When V2Ru3Zn (space group P4/mmm) (-1.6% uniaxial strain along [001]) is calculated with r2SCAN, the atomic volume is 13.3 Å³/atom. We ran PBEsol on ZnCuTiMg (space group F4̄3m, No. 216) (at 10 GPa) and found that its atomic volume is 13.7 Å³/atom. When Si7C (space group P-4m2) is calculated with CHGNet 0.3.0 (machine-learned potential) (remark: doubtful: it relaxed to a cell whose proportions differ from the given one's by over 8%), the atomic volume is 16.8 Å³/atom. When CaNiF6 (space group R-3) (+4.5% uniaxial strain along [1-100]) is calculated with r2SCAN+rVV10, the atomic volume is 12.5 Å³/atom. We ran TM on TiAsH (space group F4̄3m, No. 216) and found that its atomic volume is 15.4 Å³/atom. We ran AM05 on IrLu (space group P6₃/mmc, No. 194) (+2.4% uniaxial strain along [0001]) and found that its atomic volume is 21.2 Å³/atom. In the lab, unstrained IrLu (Pm-3m) shows a volume of 18.46 Å³/atom (diffraction). We ran BEEF-vdW on CdCu₂GeSTe₃ (space group Cm, No. 8) and found that its atomic volume is 27.8 Å³/atom. We ran PET-MAD-S 1.6 (machine-learned potential) on VTi₃Zr₄As₄ (space group C2/m, No. 12) and found that its atomic volume is 17.5 Å³/atom.